Calculated properties

Ga4P3Bi (I-42m)
functional: r2SCAN+D4
remark: doubtful: it includes the strain energy of another functional's geometry
energy of formation: -0.3 eV per atom

CS14 (R-3m), at 8 GPa
functional: r2SCAN+rVV10
volume: 19 Å³ per atom
measured: CS14 (R-3m) at ambient pressure: volume = 25.30 Å³/atom (diffraction)

TiPd3Au2 (Cmmm)
functional: BEEF-vdW
energy of formation: -0.4 eV per atom

Co8Cu (I4/mmm)
functional: TM
density of states within about 0.2 eV of the Fermi level: 0.904 states/eV per atom
spin polarisation near the Fermi level: -66.99 %
largest spin moment on one atom: 1.701 μB

RhAgNiAl5 (P3m1), at 2 GPa
functional: PBEsol
density of states within about 0.2 eV of the Fermi level: 0.228 states/eV per atom

Mo2IrPt5 (Amm2)
functional: PBEsol+DMFT
calculated band gap: 0.0 eV

NaMgSbI6 (P312)
functional: PBEsol
remark: without LO-TO splitting
top optical phonon: 215 cm⁻¹

Ga5AgSeS7 (R3m)
functional: r2SCAN
energy of formation: -0.6 eV per atom

anatase titanium(IV) oxide (I41/amd)
functional: HSE06
energy of formation: -3.3 eV per atom
measured: formation enthalpy = -939.7 kJ/mol, or -3.246 eV/atom (anatase, 298 K)

Ti5In4Ga (P4/mmm), +1.5% uniaxial strain along [110]
functional: LDA
density of states within about 0.2 eV of the Fermi level: 0.876 states/eV per atom

C16H22Br6F2As2Sn (P-1)
functional: rVV10
lowest optical phonon at the zone centre (negative if imaginary): 26.72 cm⁻¹

Ba2ScAuO6 (Fm-3m)
functional: r2SCAN
lattice constant a: 8.204 Å
density: 7.370 g/cm³
mean distance to the nearest neighbour: 2.196 Å

HgS (mercury(II) sulfide) (R3m)
functional: r2SCAN
shear modulus (Hill average): 14.53 GPa
Young's modulus (Hill average): 40.25 GPa
elastic constant C11: 79.59 GPa
elastic constant C12: 51.50 GPa
elastic constant C13: 43.21 GPa
elastic constant C33: 89.53 GPa

C6H6N2OSe2 (P21)
functional: revTPSS
remark: doubtful
hole mass (harmonic mean over directions): 2.582 m_e

Y3Pd2Mg4 (C2/m)
functional: PBEsol
density of states within about 0.2 eV of the Fermi level: 0.596 states/eV per atom

Hf6SnBi2 (P-6)
functional: PBEsol
calculated band gap: 0.0 eV